Task: estimate the hybrid DFT (HSE06) result for Ca$_3$SbP (Pm$\bar{3}$m).
Answer: computed least direct gap 1.23 eV

Task: estimate the DFT (r2SCAN) result for LiNbO3-type MnSnO$_3$.
Answer: largest atomic moment 4.11 μB, magnetisation 0.00 T and lead of parallel spins over the best other order -32 meV per magnetic atom

Q: What does r²SCAN+U give for SmCrTeO$_6$ (P$\bar{3}$1c)?
A: The bulk modulus is 158 GPa.

Q: What does r²SCAN+rVV10 give for Rb$_2$NaP (P6$_3$/mmc)?
A: The energy of formation is -0.4 eV/atom.

Task: estimate the r²SCAN, Reuss's bound at 300 K result for ScRuSi (P-62m).
Answer: Reuss bulk modulus at 300 K by r2SCAN 159.9 GPa

Q: What does r²SCAN+U+rVV10 give for Mn$_3$(SeO$_3$)$_4$ (P2$_1$/c)?
A: The shear modulus is 29 GPa and the Young's modulus is 71 GPa.

Task: estimate the r²SCAN with spin-orbit coupling, self-consistent result for LiFe4Ni15 (P4/mmm).
Answer: self-consistent anisotropy constant K in r2SCAN -0.19 MJ/m³ and self-consistent anisotropy energy per magnetic atom in r2SCAN -0.014 meV

Q: What does r²SCAN+rVV10 give for MgGaF$_5$ (C222$_1$)?
A: The shear modulus is 49 GPa and the Young's modulus is 126 GPa.

Q: What does r²SCAN+DMFT at 600 K with a fixed double counting, paramagnetic give for orthorhombic CoTe$_2$ (Pnnm)?
A: The paramagnet's gap by DMFT is 0.0 eV, the largest instantaneous local moment along one axis by DMFT is 1.44 μB and the paramagnet's largest lasting local moment along one axis by DMFT is 0.58 μB.
Measurements on it find a band gap of 0 eV (a metal, no gap).

Task: estimate the r²SCAN+U result for rhombohedral BiFeO$_3$ (R3c).
Answer: net moment 0.0 μB/atom
In experiments on BiFeO3 (perovskite), the saturation moment per atom is 0.01 μB (in a saturating field, 5 K, weak ferromagnetism of canted antiferromagnet, epitaxial film, SQUID magnetometry).

Task: estimate the r²SCAN+rVV10 result for LuSb3O9 (Cc).
Answer: volume 13 Å³/atom

Task: estimate the DFT-PBEsol result for the (114) surface of Mn2RhPb (I-4m2).
Answer: surface energy 1.4 J/m2